{"formula": "delafossite CuFeO2", "sg": "R-3m", "xc": "r2SCAN+U", "hydrostatic pressure coefficient of the energy gap [meV/GPa]": -8.0, "calculated volumetric deformation potential of the energy gap [eV]": 1.19, "calculated slope of the minimum direct gap vs. ln(V/V0) [eV]": 0.71, "d(log moment)/d(log volume)": 0.06, "hydrostatic bulk modulus [GPa]": 149, "experiment": "bulk modulus 148 GPa (powder, high-pressure X-ray diffraction)"}
{"formula": "AuF4", "sg": "Fdd2", "xc": "r2SCAN", "hydrostatic pressure coefficient of the energy gap [meV/GPa]": 9.5, "calculated volumetric deformation potential of the energy gap [eV]": -0.26, "calculated slope of the minimum direct gap vs. ln(V/V0) [eV]": -0.14, "d(log moment)/d(log volume)": -0.08, "hydrostatic bulk modulus [GPa]": 27.4}
{"formula": "Ba3B6O11(OH)2", "sg": "Pc", "xc": "r2SCAN", "hydrostatic pressure coefficient of the energy gap [meV/GPa]": 64.2, "calculated volumetric deformation potential of the energy gap [eV]": -5.00, "calculated slope of the minimum direct gap vs. ln(V/V0) [eV]": -5.00, "hydrostatic bulk modulus [GPa]": 77.8}
{"formula": "AlWO₄", "sg": "C2/m", "xc": "r2SCAN+U", "hydrostatic pressure coefficient of the energy gap [meV/GPa]": 3.9, "calculated volumetric deformation potential of the energy gap [eV]": -1.03, "calculated slope of the minimum direct gap vs. ln(V/V0) [eV]": -0.77, "hydrostatic bulk modulus [GPa]": 263}